## AlVO3 in P21/m
r²SCAN+U results
elastic constant C44: 96.4 GPa
elastic constant C55: 38.4 GPa
elastic constant C66: 80.6 GPa
elastic constant C15: 7.2 GPa
elastic constant C25: 33.2 GPa
elastic constant C35: 31.3 GPa

## rhombohedral Mn3CrP6O24 in R3
HSE06 results
computed Eg^dir: 1.05 eV

## tetragonal NbCu2EuSr2O8 in I4/mcm
r²SCAN shifted to the HSE06 gap results
computed blueshift of the absorption onset from the bandgap: 0.05 eV
direct absorption onset at α = 10 μm⁻¹: 2.65 eV
linear absorption coefficient (direct transitions, 589 nm): 0.00 per μm
limiting efficiency of a 0.5-micrometre-thick solar cell based on the direct absorption spectrum: 9.4 %

## tetragonal RuCaAsF in P4/nmm
r2SCAN results
mean Bader charge on calcium atoms: 1.60 e
mean Bader charge on ruthenium atoms: -0.24 e
mean Bader charge on arsenic atoms: -0.49 e
mean Bader charge on fluorine atoms: -0.87 e

## scheelite-type rubidium pertechnetate
HSE06 results
computed Eg^dir: 4.93 eV
computed E_gap with SO coupling: 4.93 eV

## monoclinic CsNbO8P2 in P2_1/c
HSE06 results
computed Eg^dir: 5.19 eV
computed E_gap with SO coupling: 5.19 eV

## ScRhPtGa in I-4m2
r2SCAN results
Sc 3d electron count per atom (filled states): 1.8
centroid of the occupied Sc 3d PDOS (EF = 0): -3.06 eV
Rh 4d electron count per atom (filled states): 8.4
centroid of the occupied Rh 4d PDOS (EF = 0): -2.66 eV
Pt 5d electron count per atom (filled states): 8.9
centroid of the occupied Pt 5d PDOS (EF = 0): -4.03 eV

## MgTiPdAu in F-43m
r2SCAN results
E_f: -0.6 eV atom⁻¹

## monoclinic C10H2F4 in P2_1/c
r²SCAN+rVV10 results
volume: 12 Å³/atom
observed: volume 12.46 Å³/atom (180 K, diffraction)

## rhombohedral Ga2BiCaO6 in R3
r2SCAN results
minimum gallium–oxygen bond distance d_min: 1.94 Å
minimum bismuth–oxygen bond distance d_min: 2.25 Å
minimum calcium–oxygen bond distance d_min: 2.31 Å

## scheelite-type barium tungsten oxide in I4_1/a
GW (G0W0 from r²SCAN) results
computed band-gap energy: 7.3 eV

## SrCuSb in P-6m2
r²SCAN+rVV10 results
minimum copper–antimony bond distance d_min: 2.57 Å
minimum strontium–antimony bond distance d_min: 3.43 Å